| crystal | symmetry | system | method | remark | result | experimental value |
|---|---|---|---|---|---|---|
| beta-Si3N4 | - | S substituting for N (SN) (site 2 of 2), 1 in every 16 substituted | PBE0@PBE | doubtful | calculated largest Eg near the Fermi energy 2.381 eV | undoped Si3N4 (amorphous): band gap 5.0 eV (approximate value) |
| (110)-oriented rock salt ZnO surface | Fm-3m | 9.1 Å thick film | PBEsol+D3(BJ) | doubtful: it includes the strain energy of another functional's geometry | surface energy σ 2.33 J/m² | - |
| Ti4TaNbRu6 | Amm2 | - | PW91 | doubtful: it includes the strain energy of another functional's geometry | energy of mixing ΔE_mix (reference states: Ti2TaRu3 and Ti2NbRu3, both in space group Cmmm) -0.445 meV atom⁻¹ | - |
| monoclinic InSe | C2/m | two-dimensional (2D) nanosheet, 3L | PBE+D3(BJ) | - | electron affinity 4.12 eV | InSe (layered, R3m): electron affinity 4.45 eV (few layers) |
| orthorhombic NiGe | Pnma | (100) surface, 10.6 Å film | r²SCAN | - | average nearest-neighbor distance 2.339 angstrom; separation of the film's two opposite outermost atomic planes 9.796 angstrom; closest atom–atom distance 2.301 angstrom | - |
| (001)-oriented WGe2 surface | I4/mmm | 8.3 Å thick film | revPBE | - | workfunction 4.41 eV | - |
| Na2Zn2AsSb | P4mm | neutral antisite Sb on the As sublattice (SbAs), 24-atom supercell, referenced to the pure elements | PET-OMat-S (machine-learned potential) | - | energy of formation 0.30 eV | - |
| B4N2AsP | R3m | - | GGA-PBE | - | lattice constant a 2.971 angstrom; unit-cell edge length c 29.47 angstrom; density ρ 3.918 g cm⁻³; average nearest-neighbor distance 1.710 angstrom; closest atom–atom distance 1.560 angstrom | - |
| TiHfTaNbO8 | P-1 | - | AM05 | doubtful | ΔHf -3.02 eV per atom | - |
| hcp Al | P63/mmc | - | PW91 | - | density of electronic states g(E) within roughly 0.2 eV on either side of the Fermi level 0.410 states/eV per atom; average vF 15.10 10⁵ m/s | - |
| (0001)-oriented alpha-quartz SiO2 surface | P3221 | 9.1 Å thick film | HSEsol | - | calculated lowest direct bandgap 5.373 eV | bulk SiO2 (P42/mnm): optical gap 8.75 eV (single crystal, 290 K, optical absorption threshold) |
| ordered Ga0.2Al0.8N | R3m | neutral antisite Ga on the Al sublattice (GaAl) (site 4 of 4), 40 atoms/cell | GGA-PBEsol | - | mean radial displacement of the defect's first coordination shell (positive outward) 0.045 angstrom; maximum host-atom displacement Δr_max 0.051 angstrom | - |
| Ti4Ni4Si3Ge | P-43m | - | PBE0 | - | calculated Eg 1.68 eV | - |
| InGa5Al2P6Sb2 | Fmm2 | - | PET-OMat-S (machine-learned potential) | - | bulk modulus B0 64 GPa | - |
| m-HfO2 | - | neutral vacant O site (VO) (4-fold site), 24 atoms/cell | GGA-PBEsol | - | calculated largest Eg near the Fermi energy 2.189 eV; calculated energy separation between the highest filled and lowest empty states 1.296 eV | undoped HfO2 (monoclinic, P21/c): band gap 5.8 eV |
| AgP2BiS6 | - | Si substituting for P (SiP) (site 1 of 2) in a sheet, 1 in every 6 substituted | HSE | - | calculated largest Eg near the Fermi energy 2.222 eV; calculated energy separation between the highest filled and lowest empty states 0.389 eV; maximum site-projected spin moment 0.060 μ_B | - |
| SbAs | R3m | (11-20) surface, 4.0 Å film | GGA-PBE | - | workfunction 4.37 eV | - |
| As2Se3 | - | neutral vacant Se site (VSe) (site 1 of 2) in a sheet, As-rich limit, 30-atom supercell | GGA-PBEsol | - | energy of formation 0.70 eV | - |
| Mg4CdZnAs4 | P1 | neutral vacant As site (VAs) (next to 1 Cd, 4 Mg and 2 Zn), 30-atom supercell, referenced to the pure elements | PET-OMAD-S (machine-learned potential) | - | energy of formation 1.95 eV | - |
| (001)-oriented fcc In surface | - | 11.7 Å thick film | GGA-PBE | doubtful: it includes the strain energy of another functional's geometry | surface energy σ 0.29 J/m² | In (I4/mmm): mean surface energy 0.63 J/m² (generally measured just below melting point) |
| (10-10)-oriented Hf2TiC3 surface | P-3m1 | 11.1 Å thick film | r²SCAN | doubtful: it includes the strain energy of another functional's geometry | surface energy σ 4.16 J/m² | - |
| YSc2AlN4 | R3m | - | PET-MAD-S 1.6 (machine-learned potential) | - | GH 134.8 GPa; Hill-averaged Young's modulus 327.4 GPa; second-order elastic constant C11 373.0 GPa; second-order elastic constant C12 116.4 GPa; second-order elastic constant C13 78.87 GPa; second-order elastic constant C33 425.7 GPa | - |
| (010)-oriented ordered In0.5Ga0.5Sb surface | Cm | 11.4 Å thick film | DFT-LDA | - | density of electronic states g(E) within roughly 0.2 eV on either side of the Fermi level 0.413 states/eV per atom | - |
| wurtzite AlN | P63mc | neutral vacant N site (VN), 36 atoms/cell | r2SCAN+D3(BJ) | - | maximum site-projected spin moment 0.049 μ_B | - |